{"formula": "ZnAg", "sg": "#227", "xc": "optPBE-vdW", "volume [Å3/atom]": 17, "observed": "ZnAg (Pm-3m): volume = 15.72 Å³/atom (diffraction)"}
{"formula": "Ta2Cr3Mn", "sg": "#65", "xc": "DFT-PBEsol", "volume [Å3/atom]": 13}
{"formula": "CdAl4As2P2S", "sg": "#6", "xc": "PET-OMAD-S (machine-learned potential)", "volume [Å3/atom]": 22}
{"formula": "Hf2MnO3", "sg": "P-62c", "xc": "PET-OMat-S (machine-learned potential)", "volume [Å3/atom]": 12}
{"formula": "Hf5MoFe4", "sg": "#123", "xc": "DFT-PBEsol", "volume [Å3/atom]": 15}
{"formula": "Ag2SbF8", "sg": "#12", "xc": "SevenNet-l3i5 (machine-learned potential)", "volume [Å3/atom]": 17}
{"formula": "MnFe3Ni2", "sg": "P4mm", "xc": "MEAM (force field)", "volume [Å3/atom]": 12}
{"formula": "Mg3La4Y", "sg": "#123", "xc": "DFT-PBEsol", "volume [Å3/atom]": 31}
{"formula": "Ti8NbWN10", "sg": "#65", "xc": "DFT-PBEsol", "volume [Å3/atom]": 10}
{"formula": "KHg4BiAs2", "sg": "#99", "xc": "WC", "remark": "doubtful: it relaxed to a cell whose proportions differ from the given one's by over 8%", "volume [Å3/atom]": 27}
{"formula": "Ti5WRu6", "sg": "Immm", "xc": "HISS", "volume [Å3/atom]": 14}
{"formula": "LaNiGe2", "sg": "#62", "xc": "DFT-r2SCAN", "volume [Å3/atom]": 20}